Ge3Si3N8 in Imm2, +1% biaxial strain in the (001) plane
functional: PBE
volume: 9 Å³/atom

tetragonal InGaPAs in P-4m2, +1.5% (001) biaxial strain
functional: PBEsol
lowest optical phonon at the zone centre (negative if imaginary): 49.93 cm⁻¹

cubic MnAu in Pm-3m, ε_[001] = +1%, uniaxial
functional: vdW-DF
volume: 18 Å³/atom

monoclinic HfPtSe4 in C2/m, (100) in-plane biaxial strain of -1.5%, no out-of-plane cell relaxation
functional: rev-vdW-DF2
density of states within about 0.2 eV of the Fermi level: 0.163 states/eV per atom
energy relative to the unstrained cell: 4.304 meV/atom
mean in-plane stress, positive in tension: -1.887 GPa

monoclinic YScTa2O8 in C2
functional: MACE-MPA-0 (machine-learned potential)
remark: without LO-TO splitting
top optical phonon: 784 cm-1

MnFe2Co in Pmmm
functional: PET-OMat-S (machine-learned potential)
remark: without LO-TO splitting
top optical phonon: 244 cm-1

trigonal KNaBr2 in P-3m1
functional: PBEsol
energy of formation: -1.7 eV/atom

orthorhombic TaNbAsP in Imm2, -3.6% (010) biaxial strain
functional: PET-OMAD-S (machine-learned potential)
energy relative to the unstrained cell: 34.87 meV/atom
mean in-plane stress, positive in tension: -9.980 GPa

hexagonal CoZnO2 in P-6m2
functional: LDA
volume: 11 Å³/atom

CsI in Fm-3m, +3% biaxial strain in the (111) plane
functional: PET-MAD-S 1.6+D3(BJ) (machine-learned potential)
volume: 58 Å³/atom
measured: unstrained CsI (Pm-3m): volume = 47.62 Å³/atom (diffraction)

rhombohedral Hf4Pt3NiGe4 in R3m, in the Ti4Pt3NiGe4 lattice
functional: optB88-vdW
hole mass (harmonic mean over directions): 0.479 m_e

ScAl2N3 in P63mc, +3.38% shear strain between [1-100] and [11-20]
functional: PBEsol
energy relative to the unstrained cell: 3.716 meV/atom
shear stress: 3.017 GPa

trigonal ScCu2InO4 in P-3m1
functional: GW (G0W0@PBE)
calculated band gap: 1.6 eV

orthorhombic Zn6B2C3O3 in Pmm2
functional: LDA
volume: 11 Å³/atom

monoclinic CsHSO4 in P21/c, uniaxial strain ∥ [100]: -2.4%, transverse dimensions constant
functional: LDA
calculated smallest direct gap: 5.494 eV

tetragonal GeSi4C5 in I-4m2
functional: LDA
remark: doubtful
mean electron mass: 0.30 m_e

inverse spinel CdIn2O4 in Imma, -0.75% (001) biaxial strain
functional: MACE-MPA-0 (machine-learned potential)
volume: 14 Å³/atom
measured: unstrained CdIn2O4 (Fd-3m): volume = 13.75 Å³/atom (diffraction)

monoclinic Fe5Pt3Ni4 in Pm, +2.4% (001) biaxial strain
functional: PBEsol
density of states within about 0.4 eV of the Fermi level: 0.995 states/eV per atom
spin polarisation near the Fermi level: -42.06 %
largest spin moment on one atom: 2.878 μB
energy relative to the unstrained cell: 16.17 meV/atom
mean in-plane stress, positive in tension: 8.644 GPa

NbMoSe2Te2 in P-6m2, +2% biaxial strain in the (0001) plane
functional: rev-vdW-DF2
lattice constant a: 3.564 Å
lattice constant c: 13.12 Å
density: 6.924 g/cm³
mean distance to the nearest neighbour: 2.683 Å
shortest distance from Mo to its first shell of neighbours: 2.735 Å
longest distance from Mo to its first shell of neighbours: 2.735 Å

tetragonal SmCo4Ni5Ge4 in I4/mcm
functional: PBE
energy of formation: -0.3 eV/atom

monoclinic HfO2
functional: LDA
remark: doubtful: it includes the strain energy of another functional's geometry
energy relative to the fluorite structure: -55.10 meV/atom

monoclinic Hf2GeTiO8 in Pm, in the Hf2ZrTiO8 lattice
functional: HSE06
calculated band gap: 4.6 eV

tetragonal CaMoSe2Cl in I-4m2, in the CaMoS2Cl lattice
functional: optB88-vdW
density of states within about 0.2 eV of the Fermi level: 0.523 states/eV per atom

cubic CoFe in Pm-3m
functional: MACE-MPA-0 (machine-learned potential)
bulk modulus: 212 GPa
measured: bulk modulus = 188 GPa (300 K)

trigonal Hf3S3Te2Se in P31m, ε_[11-20] = -1%, uniaxial
functional: PBE+D3(BJ)
volume: 24 Å³/atom

pyrochlore Lu2V2O7 in Fd-3m
functional: r2SCAN
net moment: 0.2 μB/atom
measured: net moment = 0.176 μB/atom (at 5 K, by magnetisation measurements, on a polycrystal)

tetragonal Zr3GeO8 in I-42m, ε_[110] = +2%, uniaxial
functional: PET-MAD-S 1.6 (machine-learned potential)
volume: 11 Å³/atom
measured: unstrained Zr3GeO8 (I-42m): volume = 10.91 Å³/atom (diffraction)

cubic RbZnF3 in Pm-3m, in the RbCdF3 lattice
functional: PBEsol
remark: without LO-TO splitting
top optical phonon: 226 cm-1

orthorhombic MgZn3O4 in Pmm2, +1.5% (001) biaxial strain
functional: revPBE
calculated band gap: 1.4 eV
measured: MgZn3O4 (alloy, P63mc): band gap = 3.83 eV (film, optical absorption)

tetragonal LuTaO4 in I-4m2
functional: PBE
hole mass (harmonic mean over directions): 2.562 m_e

hexagonal BaTl2 in P63/mmc, (0001) in-plane biaxial strain of +1.5%, no out-of-plane cell relaxation
functional: PBEsol
calculated band gap: 0.0 eV

tetragonal PtSn2 in I4/mmm
functional: PBE+D3(BJ)
calculated band gap: 0.0 eV